Computed values

## ScRh2PtB in #123
r²SCAN results
length of lattice vector a: 4.127 Å
c-axis lattice parameter: 4.124 Å
calculated density: 10.80 g/cm³
average nearest-neighbor distance ⟨d_NN⟩: 2.233 Å
average distance from Pt to its 2 nearest neighbors: 2.062 Å

## In2Ga2SSe3 in #6
HSE06+D3(BJ) results
formation energy per atom: -0.65 eV per atom

## Ba2ZnSi in #160
r2SCAN+SOC results
formation energy per atom: -0.37 eV per atom

## BaPdInZn2 in #107
SevenNet-l3i5 (machine-learned potential) results
remark: without LO-TO splitting
highest optical phonon frequency at Γ: 170 cm-1

## ZnAl2SnN4 in #82
GGA-PBEsol results
calculated E_gap: 1.71 eV

## MgSc2Ir in P4/mmm, on the lattice of MgSc2Ni
GGA-PBEsol results
product of resistivity and electron mean free path along the c direction: 23.56 10⁻¹⁶ Ω m²

## RuPtGaAl in #216
r²SCAN results
formation energy per atom: -0.72 eV per atom

## CeC2 in I4/mmm
SevenNet-0 (machine-learned potential) results
atomic volume: 15.0 A^3/atom
experimental value: volume 16.21 Å³/atom (diffraction)

## Hf2ZrN in #65, [010] axis strained uniaxially by +2.4%
MACE-MPA-0 (machine-learned potential) results
atomic volume: 17.8 A^3/atom

## LuScGa4S8 in C2/m
TM results
DOS within ~0.4 eV of E_F: 0.303 states/eV per atom

## Cd3ZnO4 in #6, +5.4% shear, axes [001] and [010]
r²SCAN results
average nearest-neighbor distance ⟨d_NN⟩: 2.078 Å
shortest O nearest-neighbour distance: 1.958 Å
maximum first-shell bond length around oxygen: 2.233 Å

## Hf3NbC4 in #123, keeping the Hf3ZrC4 lattice
PBEsol+DMFT results
maximum PM-phase persistent d-shell moment: 0.039 μB
largest instantaneous d-shell magnetic moment: 1.646 μB
quasiparticle mass enhancement: 1.022